crystal, symmetry, case, method, remark, result, measured
Cs₂P₂SO₅, No. 44, -2% (001) biaxial strain, r2SCAN, -, "energy relative to the unstrained cell 1.966 meV/atom; mean in-plane stress, positive in tension -0.668 GPa", -
Ga2AlAsBi2, P3m1, -, PBEsol, -, bulk modulus 48 GPa, -
tantalum arsenide (TaAs), No. 109, at 12 GPa, PBEsol, -, volume 16.1 Å³/atom, -
cadmium oxide (CdO), No. 156, -, PBEsol, without LO-TO splitting, highest zone-center phonon 447 cm-1, "CdO (rocksalt, Fm-3m): highest zone-centre phonon 262 cm⁻¹ (infrared measurements)"
Li₂InCl₃, No. 115, at 4 GPa, LDA, -, static dielectric constant 16.6, -
NbNi₃, No. 194, -, WC, -, density of states within about 0.2 eV of the Fermi level 0.566 states/eV per atom, -
ScInBiO₂, No. 107, "under biaxial strain of +2.4% in the (001) plane, other dimensions fixed", vdW-DF, -, calculated band gap 0.00 eV, -
YNiGa, No. 187, -, MACE-MPA-0 (machine-learned potential), -, formation energy -0.61 eV/atom, -
Li₂MnSnSe₄, No. 82, -, BLYP, -, largest spin moment on one atom 4.197 μB, -
C54 RuAl₂, -, +0.5% (100) biaxial strain, r2SCAN, -, lowest optical phonon at the zone centre (negative if imaginary) 132.3 cm⁻¹, -
Ga₃AlP₃N, No. 25, -, HSE06, without LO-TO splitting, highest zone-center phonon 546 cm-1, -
FeC₂N₂SeS, No. 8, -, rVV10, not the ground state, density of states within about 0.2 eV of the Fermi level 0.422 states/eV per atom; spin polarisation near the Fermi level -88.41 %; largest spin moment on one atom 3.206 μB, -
Si₄GeC₃, No. 215, +1.6% (001) biaxial strain, PET-MAD-S 1.6 (machine-learned potential), -, "energy relative to the unstrained cell 6.068 meV/atom; mean in-plane stress, positive in tension 4.830 GPa", -
Cu2CdSiSeSTe2, P1, -, rev-vdW-DF2, doubtful: it includes the strain energy of another functional's geometry, formation energy -0.27 eV/atom, -
Ba₄LiAg₃P₄, No. 44, -, PBEsol, doubtful: the gap is so narrow that the bands may be inverted, hole mass (harmonic mean over directions) 0.146 m_e, -
CaLaRu₂Sn₂, No. 99, +1.5% (001) biaxial strain, HSE06, -, lowest optical phonon at the zone centre (negative if imaginary) 81.54 cm⁻¹, -
LaAgSi, No. 109, -, rMS-RPBEl, -, volume 23.8 Å³/atom, -
lead hafnate (PbHfO₃), No. 12, -, HSE06, -, calculated smallest direct gap 3.853 eV, "PbHfO3 (perovskite, Pbam): band gap 3.4 eV (optical measurement)"
RuGe₂, No. 12, -, LDA, -, density of states within about 0.2 eV of the Fermi level 0.246 states/eV per atom, -
Sc2SeP, R-3m, -, PBEsol, -, resistivity at 300 K 16.5 μΩ cm, -
HfMoSn₂S₈, No. 12, at 0.5 GPa, PBEsol, -, volume 22.0 Å³/atom, -
Na2AlGaSe4, I-4, -, r2SCAN, -, electron effective mass 0.25 m_e, -
Pb4S3Se, I4/mmm, -, LDA, -, calculated smallest direct gap 0.188 eV, -
Sc₆PtAl₂, No. 189, -, PET-OMAD-S (machine-learned potential), -, formation energy -0.52 eV/atom, -